Simulation summary

* Ca<sub>2</sub>Sn<sub>4</sub>BiSb<sub>3</sub> [Pm]: DFT-PBEsol formation enthalpy -0.36 eV atom⁻¹
* cubic Laves phase LaAl2 [Fd-3m]: DFT-PBEsol average DOS within approximately ±0.2 eV of the Fermi level 0.642 states/eV per atom
* C<sub>6</sub>H<sub>15</sub>N<sub>3</sub>O<sub>7</sub> [P2<sub>1</sub>], at 0.5 GPa: r2SCAN+D3(BJ) average volume per atom 8.1 Å³ per atom [experiment: C6H15N3O7 (P21) at ambient pressure: volume = 8.63 Å³/atom (98 K, diffraction)]
* TlLuTe<sub>2</sub> [P6<sub>3</sub>/mmc], on the lattice of CsLuTe2: DFT-HSE06 theoretical VBM–CBM gap 1.26 eV